## wurtzite magnesium selenide in P6_3mc
PET-OMAD-S (machine-learned potential) results
mean atomic volume: 26.1 Å3/atom

## KNaO in P4/nmm
PBEsol results
static k value: 14.9

## TiNbAl6 in P4/mmm
PBEsol results
elastic constant C33: 256.0 GPa
elastic constant C44: 106.2 GPa
VRH Poisson's ratio: 0.172
longitudinal sound speed in the polycrystalline material: 8.028 km s⁻¹
transverse sound velocity v_t of the polycrystalline aggregate: 5.054 km s⁻¹
θ_D^el: 662.6 K

## beta-cristobalite-type germanium(IV) oxide in I-42d
HSE06 results
computed VBM–CBM gap: 5.74 eV
measured: GeO2 (rutile, P42/mnm): band gap = 4.68 eV (10 K, optical absorption)

## MoAu5 in Cmmm
HSE06 results
remark: not the ground state
lowest zone-centre optic mode frequency (negative when imaginary): 62.92 1/cm

## CaAuAg3 in I4mm
PET-OMat-S (machine-learned potential) results
enthalpy of formation: -0.28 eV atom⁻¹

## MgPb4Te3SSe in Cm
r2SCAN results
average electron effective mass: 0.23 m_e

## BaPbWO6 in P312
r2SCAN+rVV10 results
computed smallest direct gap: 1.800 eV

## SrYAgSe3 in Cmcm
r2SCAN results
lowest zone-centre optic mode frequency (negative when imaginary): 40.82 1/cm

## Rb3ClI2 in Immm
DD-RSH-CAM results
computed VBM–CBM gap: 6.72 eV

## MgLaZn2Ga in I-4m2
WC results
near-Fermi-level density of states (DOS, window half-width ≈ 0.2 eV): 0.576 states/eV per atom

## HfZr2Co3Zn3In3 in Imm2, +1% biaxial strain in the (001) plane
HSEsol results
remark: doubtful: the gap is so narrow that the bands may be crossed or inverted
computed smallest direct gap: 0.378 eV